Calculated properties

Formula  Space group  System  Functional  Remark  Result  experimental value
SnSi3  Pmma  -  DFT (r2SCAN)  -  longest distance from Si to its first shell of neighbours 2.553 Å  -
Cd2Zn5Se7  R3m  -  PET-MAD-S 1.6 (machine-learned potential)  -  elastic constant C44 19.67 GPa; Poisson's ratio (Hill average) 0.315; longitudinal speed of sound in a polycrystal 4.035 km/s; transverse speed of sound in a polycrystal 2.098 km/s; elastic Debye temperature 240.9 K  -
TiNbV4  F-43m  -  HSE12s  -  density of states within about 0.2 eV of the Fermi level 1.645 states/eV per atom  -
CaInVF6  P312  -0.75% uniaxial strain parallel to [0001]  r2SCAN+rVV10  -  volume 17 Å³ per atom  -
CsRbGe2F6  Pm  -  hybrid DFT (HSE06)  -  volume 23 Å³ per atom  -
LaPdBi2  P4/nmm  -  DFT-PBEsol  -  formation energy -0.8 eV per atom  -
MgCd4S2Se3  R3m  -4.5% uniaxial strain parallel to [0001]  WC  -  calculated band gap 0.8 eV  -
open-framework Si (Si24)  -  +0.8% uniaxial strain parallel to [010]  DFT (r2SCAN)  -  calculated band gap 0.7 eV  unstrained Si (Cmcm): band gap 1.29 eV (powder, optical absorption edge)
Cd2Sc3InO8  R-3m  -2.4% biaxial strain in the (0001) plane  DFT-PBEsol  -  static dielectric constant 14  -
SnSe2  Fdd2  -  DFT (r2SCAN)  -  volume 36 Å³ per atom  SnSe2 (P-3m1): volume 25.64 Å³/atom (diffraction)
TiCu2Sb  P4/mmm  -  hybrid DFT (HSE06)  -  density of states within about 0.2 eV of the Fermi level 0.331 states/eV per atom; mean Fermi velocity 6.159 10⁵ m/s; shear modulus (Hill average) 61.73 GPa; Young's modulus (Hill average) 158.5 GPa; elastic constant C11 208.8 GPa; elastic constant C12 109.4 GPa  -
SnCdS2  P3m1  at the lattice parameters of SnHgS2  DFT (LDA)  doubtful: it relaxed to a cell whose proportions differ from the given one's by over 8%; without LO-TO splitting  highest zone-center phonon 326 cm⁻¹  -